Q: What does r²SCAN give for cubic Ba4Mg6F19 (I23, cubic) (remark: has imaginary modes; without LO-TO splitting)?
A: The top optical phonon is 495 cm⁻¹.

Task: estimate the r²SCAN+U result for orthorhombic BaCrF5 (P212121, orthorhombic) (remark: without LO-TO splitting).
Answer: top optical phonon 632 cm⁻¹

Task: estimate the r²SCAN result for double perovskite Sr2CdWO6 (P21/c, monoclinic) (remark: without LO-TO splitting).
Answer: top optical phonon 816 cm⁻¹
In experiments on it, the highest zone-centre phonon is 824 cm⁻¹ (powder, Raman).

Q: What does r²SCAN+rVV10 give for vacancy-ordered double perovskite cesium tellurium chloride (remark: without LO-TO splitting)?
A: The top optical phonon is 285 cm⁻¹.
Experimentally, Cs2TeCl6 (Fm-3m) has a highest zone-centre phonon of 289 cm⁻¹ (single crystal, Raman).

Q: What does r²SCAN give for hexagonal SrGaSbO (P63mc, hexagonal) (remark: without LO-TO splitting)?
A: The top optical phonon is 619 cm⁻¹.

Task: estimate the r²SCAN+rVV10 result for monoclinic calcium phosphide (Ca3P2) (C2/m, monoclinic) (remark: without LO-TO splitting).
Answer: top optical phonon 342 cm⁻¹

Q: What does r²SCAN+rVV10 give for monoclinic Sr6Te5Se (C2/m, monoclinic) (remark: without LO-TO splitting)?
A: The top optical phonon is 155 cm⁻¹.

Task: estimate the r²SCAN result for La2ZnPdO6 (P21/c) (remark: without LO-TO splitting).
Answer: top optical phonon 610 cm⁻¹

Q: What does r²SCAN+U give for trigonal Ba3SrFe2O9 (P-3m1, trigonal) (remark: has imaginary modes; without LO-TO splitting)?
A: The top optical phonon is 683 cm⁻¹.

Task: estimate the r²SCAN+rVV10 result for PH4Br (P4/nmm) (remark: without LO-TO splitting).
Answer: top optical phonon 2463 cm⁻¹

Task: estimate the r²SCAN result for tetragonal Mg30CdZnO32 (P4/mmm, tetragonal) (remark: without LO-TO splitting).
Answer: top optical phonon 653 cm⁻¹

Task: estimate the r²SCAN+rVV10 result for B1 magnesium telluride (remark: without LO-TO splitting).
Answer: top optical phonon 152 cm⁻¹
In the lab, MgTe (phase not stated) shows a zone-centre TO phonon of 235 cm⁻¹ (300 K, Raman spectroscopy).

Task: estimate the r²SCAN result for Ba2MgSeO6 (Fm-3m) (remark: without LO-TO splitting).
Answer: top optical phonon 669 cm⁻¹

Task: estimate the r²SCAN+rVV10 result for monoclinic SnNSe (P21/c, monoclinic) (remark: has imaginary modes; without LO-TO splitting).
Answer: top optical phonon 2380 cm⁻¹

Q: What does r²SCAN+rVV10 give for orthorhombic KNaSe (Pnma, orthorhombic) (remark: without LO-TO splitting)?
A: The top optical phonon is 197 cm⁻¹.

Task: estimate the r²SCAN+U result for triclinic Zn2MnTaO6 (P1, triclinic) (remark: without LO-TO splitting).
Answer: top optical phonon 784 cm⁻¹